DFT results

With DFT-PBE, we obtain for B1 La1 Ni4 [P6/mmm] a bulk modulus B of 142 GPa.
Calculations on Al1 C4 N1 Si4 [R3m] with r2SCANh yield an average volume per atom of 10.3 Å³ per atom.
Calculations on Li4Sn [Fm-3m] with DFT-r2SCAN yield an E_form of -0.23 eV per atom.
Calculations on KNiO2 [C2/m] with r2SCAN+U yield an average volume per atom of 17.2 Å³ per atom.
Calculations on Bi1 Cl6 Sc1 [P-6] with r2SCAN+rVV10 yield a volumetric mass density of 3.70 g/cc, an energy relative to the most stable decomposition products of 89 meV/atom and an energy of cohesion of 3.61 eV per atom.
Calculations on N3 O1 Ti4 [Pm-3m] with DFT-PBE yield a shear modulus μ of 163 GPa and an E of 405 GPa.
With DFT-PBE, we obtain for Nb1 Pt2 [Cmcm] (nonmagnetic calculation) a bulk modulus B of 226 GPa.
With DFT-r2SCAN, we obtain for Pb2PtO6 [Pnnm] a volumetric mass density of 8.56 g/cc, an energy relative to the most stable decomposition products of 34 meV/atom and an energy of cohesion of 3.97 eV per atom.
Calculations on trivanadium tetrasulfide [C2/m] with DFT-PBE yield an average volume per atom of 15.5 Å³ per atom. Experiment gives V3S4 (C2/m) a volume of 15.62 Å³/atom (diffraction).
Calculations on Na2Nb3Tc3Te6 [P31] with DFT-HSE06 yield a calculated direct gap E_g^dir of 0.27 eV.
With r2SCAN+rVV10, we obtain for KMgSb [P4/nmm] a volumetric mass density of 3.27 g/cc, an energy relative to the most stable decomposition products of -128 meV/atom and an energy of cohesion of 2.59 eV per atom.
Calculations on CsZrCl3 [P-6m2] with DFT-r2SCAN yield an E_form of -2.00 eV per atom.
Calculations on B2 Ir1 W2 [Fddd] with DFT-r2SCAN yield a magnetization M of 0.00 μB/atom.
Calculations on C3 Cu1 Hf1 N6 Na1 [P63] with r2SCANh yield a calculated bandgap energy of 2.74 eV.
Calculations on boron oxide [R3] with DFT-r2SCAN yield an E_form of -2.50 eV per atom. Measurements on B2O3 (α, hexagonal, P3121) find a formation enthalpy of -302 kcal/mol, or -2.62 eV/atom (298 K).
With DFT-r2SCAN, we obtain for H5 Mn1 Rb3 [I4/mcm] a magnetization M of 0.00 μB/atom.
Calculations on Ba4 C18 Ni3 [P-3m1] with r2SCAN+rVV10 yield an average volume per atom of 13.4 Å³ per atom.
Calculations on Rb2PdBr4 [Cmce] with r2SCAN+rVV10 yield an energy of decomposition with release of solid Br of 0.69 eV per Br atom and a relative mass loss Δm/m_0 for the first Br removal step of 26.8 %.
Calculations on Co1 Fe1 S4 [P21/c] with r2SCAN+rVV10 yield an average volume per atom of 13.5 Å³ per atom.
With DFT-r2SCAN, we obtain for C2 Gd1 Ni1 [Amm2] a volumetric mass density of 8.02 g/cc, an energy relative to the most stable decomposition products of -79 meV/atom, an energy of cohesion of 6.36 eV per atom and a N(E_F) of 0.25 per eV per atom.
Calculations on Fe1 Mn1 O3 [Cc] (double counting: following, kelvin: 600) with PBEsol+DMFT at 600 K, paramagnetic yield a DMFT gap in the paramagnetic phase of 1.2 eV, a largest persistent on-site moment along one axis in the paramagnetic DMFT solution of 4.7 μB and a largest DMFT instantaneous local moment m_inst along the spin quantisation axis of 4.74 μB.
Calculations on As2 Au3 Cs1 Na2 [R-3m] with r2SCAN+rVV10 yield a bulk modulus B of 34 GPa.
Calculations on HfGa2 [I41/amd] with DFT-r2SCAN yield a magnetization M of 0.00 μB/atom.
With DFT-HSE06, we obtain for Ag2WO4 [Fmm2] an E_form of -1.18 eV per atom. As measured, Ag2WO4 (phase not stated) has a formation enthalpy of -221.2 kcal/mol (298 K).
With DFT-PBE, we obtain for As2 Cs2 Ga1 Na1 [Ibam] a magnetization M of 0.00 μB/atom.
With DFT-r2SCAN, we obtain for BeB2O3F2 [R3] a magnetization M of 0.00 μB/atom.
Calculations on H1 La1 Mo1 N2 [P4/mmm] with DFT-r2SCAN yield a bulk modulus B of 203 GPa.
With r2SCANh, we obtain for Na2MnO2 [Immm] a calculated direct gap E_g^dir of 1.90 eV and a volumetric mass density of 3.44 g/cc.
Calculations on Ti3V2Zn4B10 [R3m] with DFT-PBE yield an E_form of -0.65 eV per atom.
Calculations on AgMnO2 [C2/m] (double counting: following, kelvin: 600) with PBEsol+DMFT at 600 K, paramagnetic yield a DMFT gap in the paramagnetic phase of 1.6 eV, a largest persistent on-site moment along one axis in the paramagnetic DMFT solution of 3.9 μB and a largest DMFT instantaneous local moment m_inst along the spin quantisation axis of 3.97 μB. Measurements on AgMnO2 (C2/m) find a band gap of 1.43 eV (powder, indirect optical transition).
Calculations on I2 Pb3 S2 [C2/m] with DFT-HSE06 yield a calculated direct gap E_g^dir of 1.91 eV.
Calculations on tungsten triiodide [P63/mcm] (element: W) with PBEsol+U+V (U and V by linear response) yield a largest magnetic moment on any atom calculated with PBEsol+U+V of 2.12 μB.